[r²SCAN+rVV10] tetragonal BeCdSi2As4 (I-4): net moment = 0.00 μB per atom
[HSE] tetragonal LaBi2O4Cl (P4/mmm): calculated band gap = 2.17 eV [experiment: LaBi2O4Cl (P21/c): band gap 2.79 eV (powder, optical absorption edge)]
[HSE] cubic Zr3Pd4As4 (P-43m): calculated band gap = 0.90 eV
[r²SCAN] orthorhombic NaLiPdS2 (Imm2): mean electron mass = 0.54 electron masses